Simulation summary

r2SCAN gives omega-titanium a cell volume per atom of 17.0 Å³/atom. Experiment gives Ti (P63/mmc) a volume of 17.66 Å³/atom (diffraction).
r2SCAN+SOC predicts that hexagonal La-Cu compound LaCu<sub>2</sub> (No. 191) has a cell volume per atom of 20.6 Å³/atom. In experiments on it, the volume is 20.76 Å³/atom (diffraction).
PET-OMat-S (machine-learned potential) gives TaNbMoP3 (P3m1) a K<sub>0</sub> of 195 GPa.
r2SCAN predicts that cubic Na (sodium) (No. 229) (sheared by +3.38% between the [110] and [001] axes) has a resistivity ρ at 300 K of 3.0 μΩ-cm. When unstrained Na (Im-3m) is measured, the resistivity is 4.3 μΩ cm (273 K).
PW91 predicts that lonsdaleite silicon (under biaxial strain of +1% in the (0001) plane) has a calculated smallest valence-to-conduction band gap at the same k-point of 0.774 eV. In the lab, unstrained Si (Fd-3m) shows a smallest direct gap of 3.43 eV (0 K, at zone centre).
PET-OMat-S (machine-learned potential) predicts that rock-salt SrTe (Fm-3m) (+1.6% biaxial strain in the (001) plane) has an energy relative to the unstrained structure of 4.764 meV/atom and a direction-averaged in-plane stress σ<sub>ip</sub> (positive for tension) of 1.196 GPa.
PBEsol predicts that AlB2-type NbB2 (P6/mmm) (+2% uniaxial strain along [11-20], other dimensions held) has an average nearest-neighbor distance ⟨d<sub>NN</sub>⟩ of 2.001 angstrom, a distance from niobium to the closest atom in its first coordination shell of 2.429 angstrom and a largest Nb–ligand distance in the first coordination shell of 2.448 angstrom.
HSE06@PBE predicts that cubic CaS (calcium sulfide) (No. 225) (in the SrS lattice) has a calculated energy gap of 3.85 eV. In the lab, unstrained CaS (NaCl structure, Fm-3m) shows a band gap of 4.43 eV (2 K, indirect, X-Gamma).
PET-MAD-S 1.6 (machine-learned potential) predicts that C (Fd-3m) has a cell volume per atom of 5.6 Å³/atom. In the lab, it shows a volume of 5.67 Å³/atom (293 K, diffraction).
PBEsol predicts that tetragonal Ta<sub>2</sub>Si (ditantalum silicide) (No. 140) has a near-Fermi-level density of states (DOS, window half-width ≈ 0.2 eV) of 0.556 states/eV per atom, an isotropically averaged Drude plasma energy of 3.371 eV, an intraband plasma frequency ω<sub>p</sub> (E ∥ ab) of 3.089 eV, a free-carrier plasma energy in the c direction of 3.873 eV, a (ρλ)_avg over directions of 18.33 10⁻¹⁶ Ω m² and a product of resistivity and electron mean free path in the ab plane of 19.85 10⁻¹⁶ Ω m².
r2SCAN gives tetragonal SnSiO<sub>4</sub> (No. 82) (ε_[001] = -3.6%, uniaxial) a cell volume per atom of 17.7 Å³/atom.
PBE+D4 gives sphalerite-type cadmium telluride (ε_[110] = +1.6%, uniaxial) an energy relative to the unstrained structure of 0.858 meV/atom and a uniaxial stress (tension positive) of 0.555 GPa.